{"compound": "AgHg2InS4", "space_group": "I-42m", "system": "+3% uniaxial strain along [001]", "method": "r²SCANh", "computed energy gap [eV]": 0.88}
{"compound": "CuAl3", "space_group": "P4/nmm, no. 129", "system": "same cell size and shape as AgAl3", "method": "LDA", "computed energy gap [eV]": 0.00}
{"compound": "Y2MnRu3Si4", "space_group": "C222, no. 21", "method": "HISS", "computed energy gap [eV]": 0.00}
{"compound": "Ba4Pd4Te3Se", "space_group": "Imm2, no. 44", "system": "+3% isotropic strain within the (010) plane", "method": "PBEsol", "computed energy gap [eV]": 0.00}
{"compound": "SrMg4Sc", "space_group": "F-43m, no. 216", "system": "uniaxial [110] strain of +0.8%", "method": "r2SCAN", "computed energy gap [eV]": 0.00}
{"compound": "CdTiO3", "space_group": "Pnma, no. 62", "method": "HSE06", "computed energy gap [eV]": 3.75, "measured": "band gap = 2.8 eV (powder, diffuse reflectance)"}
{"compound": "BaSrLaHfO6", "space_group": "Cm", "method": "LDA", "computed energy gap [eV]": 0.00}
{"compound": "NiCuSn4", "space_group": "P4/mmm", "method": "HSE12s", "computed energy gap [eV]": 0.00}